First-principles data

When CrFe3PtNi (Pmm2) (at 2.5 GPa) is calculated with GAM (remark: doubtful), the net magnetic moment μ is 1.03 μB per atom.

We ran r2SCAN on B2 CoFe (No. 221) (+3% biaxial strain parallel to (110)) and found that its net magnetic moment μ is 2.43 μB per atom. Measurements on unstrained Fe0.5Co0.5 (Pm-3m) find a saturation moment per atom of 2.42 μB (magnetization).

When CoPd (No. 156) is calculated with TM, the net magnetic moment μ is 1.05 μB per atom. Measurements on CoPd (phase not stated) find a saturation moment per atom of 1.16 μB.

We ran PBEsol on Co<sub>3</sub>Ni<sub>2</sub> (No. 139) (at the lattice parameters of Rh<sub>2</sub>Co<sub>3</sub>) and found that its net magnetic moment μ is 1.28 μB per atom. In the lab, unstrained Co0.6Ni0.4 (alloy, Fm-3m) shows a saturation moment per atom of 1.33 μB.

We ran PBEsol+SOC on AlFe (No. 166) (remark: not the ground state) and found that its net magnetic moment μ is 0.98 μB per atom.

We ran PBEsol on L10 FeNi (No. 123) (+4.5% [001]/[110] shear strain) and found that its net magnetic moment μ is 1.57 μB per atom. In the lab, unstrained FeNi (alloy, Fm-3m) shows a saturation moment per atom of 1.64 μB (magnetic induction).

When Fe<sub>3</sub>Ge (No. 221) (uniaxially strained by +1% along [001]) is calculated with WC, the net magnetic moment μ is 1.55 μB per atom. As measured, unstrained Fe3Ge (cubic, Pm-3m) has a saturation moment per atom of 1.65 μB.

We ran MS2 on CoGeTi (No. 189) (pressurized to 5 GPa) and found that its net magnetic moment μ is 0.32 μB per atom.